Hf2 O8 Ti1 V1 in No. 21 | DFT-r2SCAN | ρ_calc 6.472 g/cc | avg. NN distance rNN 1.960 Å | unit-cell parameter a 5.471 Å | b-axis lattice constant 10.00 Å | unit-cell parameter c 5.474 Å | mean distance between the vanadium site and the 6 closest atoms 1.949 Å
Ni3 Pt1 Si2 in No. 187, at 4.5 GPa | WC | mean atomic volume 12 Å³ per atom
La1 Ni1 O3 in No. 127 | DFT-r2SCAN | mean atomic volume 11 Å³ per atom [experimental value: La1 Ni1 O3 (R-3c): volume 11.25 Å³/atom (diffraction)]
Al2 Pu1 in No. 191 | SevenNet-l3i5 (machine-learned potential) (remark: not the ground state) | mean atomic volume 21 Å³ per atom